DFT results

MgNiAl4 [Cmcm] was studied in r2SCAN, where its volume per atom equals 16.2 Å³/atom.

Co₃NiAs₄ [Pm] was studied in r2SCAN, where its volume per atom equals 13.5 Å³/atom.

Within r2SCAN, Ba₂Zn₄Ga [P2₁/m] is found to have a volume per atom of 25.6 Å³/atom.

Within r2SCAN+rVV10, Na4Ba2SrAs4 [Immm] is found to have a volume per atom of 26.6 Å³/atom.

Ba₅SrAs₄ [Immm] was studied in r2SCAN+rVV10, where its volume per atom equals 40.9 Å³/atom.

Within r2SCAN+rVV10, K6ReP4 [P63mc] is found to have a volume per atom of 30.9 Å³/atom.

Within r2SCAN+rVV10, BaSb2F8 [C2/m] is found to have a volume per atom of 15.4 Å³/atom.

Rb₂PuI₂Br₄ [C2/m] was studied in r2SCAN+rVV10, where its volume per atom equals 38.2 Å³/atom.

Y₃ZnGe₂ [Pnma] was studied in r2SCAN, where its volume per atom equals 23.2 Å³/atom.

YbGa2Se4 [Cccm] was studied in r2SCAN+rVV10, where its volume per atom equals 24.4 Å³/atom.

Ra₂CuHgO₄ [P4/mmm] was studied in r2SCAN, where its volume per atom equals 19.2 Å³/atom.

Ba₃GdInS₆ [R3̄c] was studied in r2SCAN+rVV10, where its volume per atom equals 26.6 Å³/atom. As measured, it has a volume of 26.42 Å³/atom (153 K, diffraction).

Within r2SCAN, SrAg₂PdF₆ [P2₁/c] is found to have a volume per atom of 15.4 Å³/atom.

Within r2SCAN, YNiRuSi₂ [I4̄m2] is found to have a volume per atom of 15.6 Å³/atom.

YAuOSe [P2₁] was studied in r2SCAN, where its volume per atom equals 22.4 Å³/atom.

Within r2SCAN, Mg2Pd8Sb [C2/m] is found to have a volume per atom of 15.7 Å³/atom.

Within r2SCAN+rVV10, CsKCdBr₄ [P2₁/m] is found to have a volume per atom of 37.2 Å³/atom.

Within r2SCAN+rVV10, RbTl₂TaCl₈ [P2/m] is found to have a volume per atom of 31.0 Å³/atom.

CrIrI6 [C2] was studied in r2SCAN+U+rVV10, where its volume per atom equals 33.6 Å³/atom.

Within r2SCAN+rVV10, KBiCu₂Cl₆ [R3̄] is found to have a volume per atom of 27.4 Å³/atom.

Within r2SCAN, MnZn5 [P4/mmm] is found to have a volume per atom of 14.0 Å³/atom.

Na₂Al₂Se₃S [C2] was studied in r2SCAN+rVV10, where its volume per atom equals 24.7 Å³/atom.

CaGa₂S₄ [P2₁/c] was studied in r2SCAN, where its volume per atom equals 22.8 Å³/atom. As measured, it has a volume of 22.55 Å³/atom (270 K, diffraction).

Within r2SCAN+rVV10, K₂AcBiTe₄ [P2/m] is found to have a volume per atom of 38.7 Å³/atom.

TeSe [Fm3̄m] was studied in r2SCAN+rVV10, where its volume per atom equals 26.7 Å³/atom.

C₂₁H₁₃N₃O₂ [P1̄] was studied in r2SCAN+rVV10, where its volume per atom equals 9.4 Å³/atom.

Within r2SCAN, Ti₂FeNi [P4/mmm] is found to have a volume per atom of 13.3 Å³/atom.

RbSbOSe [Cc] was studied in r2SCAN+rVV10, where its volume per atom equals 28.4 Å³/atom.

K2Cd2Te2S [C2/m] was studied in r2SCAN+rVV10, where its volume per atom equals 32.5 Å³/atom.

Nb₂NiB₂ [Cmmm] was studied in r2SCAN, where its volume per atom equals 11.3 Å³/atom.

Within r2SCAN+rVV10, Rb₂NaTlCl₄ [P2/m] is found to have a volume per atom of 31.0 Å³/atom.

Within r2SCAN+U+rVV10, CsMnSeBr₆ [P1] is found to have a volume per atom of 33.6 Å³/atom.